Calculated properties

When SbSI (phase not stated) is measured, the electronic permittivity is 10 (along c, 295 K). According to HSE06+D3, paraelectric SbSI [Pnma] has an electronic dielectric constant of 9.67. In experiments on BiB3O6 (C2), the electronic permittivity is 3.3 (monoclinic, single crystal, along c, 300 K, polarized IR reflectivity). According to HSEsol, alpha-BiB3O6 [C2] has an electronic dielectric constant of 3.18.